Formula & Symmetry & Case & Method & Computed E$_{gap}$ [eV] & experimental value \\
\hline
MgZn$_{4}$O$_{5}$ & P3m1 & - & DFT (r2SCAN) & 1.41 & Mg0.2Zn0.8O (wurtzite, P63mc): band gap = 3.58 eV (film, 300 K, UV-Vis transmittance and reflectance) \\
SnTaTe$_{4}$ & P$\bar{6}$m2 & - & revTPSS & 0.00 & - \\
SrPbAsI & Pmm2 & - & HSE06@PBE & 0.65 & - \\
AlB2-type lutetium diboride & - & -0.5% biaxial strain in the (0001) plane & AM05 & 0.00 & - \\
SrPbZrTiO$_{6}$ & Pmm2 & -3% uniaxial strain along [001] & hybrid DFT (HSE06) & 3.71 & - \\
AsScSeTe$_{2}$ & R3m & - & PBE+D3(BJ) & 0.22 & - \\
TiSn$_{2}$S$_{6}$ & P$\bar{3}$m1 & +2.4% biaxial strain in the (0001) plane & hybrid DFT (HSE06) & 1.13 & - \\
wurtzite zinc(II) sulfide & - & +2.4% biaxial strain in the (0001) plane, other dimensions held & DFT (PBE) & 1.89 & unstrained ZnS (2H, P63mc): band gap = 3.91 eV (2 K, gap at Gamma) \\